Computed values

We ran hybrid DFT (HSE06) on Si on the P site in silver zinc phosphate [No. 82] (sublattice concentration 1/5) (remark: doubtful: it includes the strain energy of another functional's geometry) and found that its substitution energy E_sub is 1.73 eV.
We ran rVV10 on scandium oxide bromide [No. 59] and found that its cell volume per atom is 20.5 A^3/atom. Experiment gives it a volume of 20.36 Å³/atom (293 K, diffraction).
We ran hybrid DFT (HSE06) on ZrAsS [No. 71] and found that its density of states within about 0.2 eV of the Fermi energy is 0.157 states/eV per atom.
We ran r2SCAN+rVV10 on CaLa2Bi9 [P4/mmm] and found that its density of states within about 0.4 eV of the Fermi energy is 0.529 states/eV per atom.
When MgZrN2 [No. 62] is calculated with TM, the theoretical bandgap is 1.47 eV.
We ran optB88-vdW on TaVP2O10 [No. 99] (remark: doubtful: the cell and its end members may not have kept one structure) and found that its enthalpy of mixing ΔH_mix from the P4/nmm end members TaPO5 and VPO5 is 15.09 meV atom⁻¹.
We ran DFT (LDA) on Sb substituting for Pt (next to 3 Pt and 3 Te) in Pt2Te3 [R-3m] (1 in 16) and found that its density of states within about 0.4 eV of the Fermi energy is 0.402 states/eV per atom.
When the (10-10) surface of MnSe [P63mc] (7.2 Å film) is calculated with SCAN+rVV10 (remark: not the ground state), the ionization energy is 4.85 eV.
When the (110) facet of Mg2GeSiN4 [No. 31] (8.4 Å thin film) is calculated with OFR2, the electron affinity is 2.58 eV.
We ran r2SCAN+D3(BJ) on a neutral Cs-site vacancy (7-fold site) in Cs2AsTe3 [No. 14] (calculated in a cell of 24 atoms) and found that its theoretical widest gap in the density of states around EF is 0.915 eV and its theoretical HOMO-LUMO energy gap ΔEHL is 0.000 eV.
We ran DFT (PBEsol) on Zr4Ir4Cu4AlGa3 [No. 215] and found that its heat of formation is -0.55 eV atom⁻¹.
When the (100) facet of Pd2Al [No. 62] (8.1 Å thin film) is calculated with DFT (r2SCAN), the density of states within about 0.2 eV of the Fermi energy is 0.413 states/eV per atom.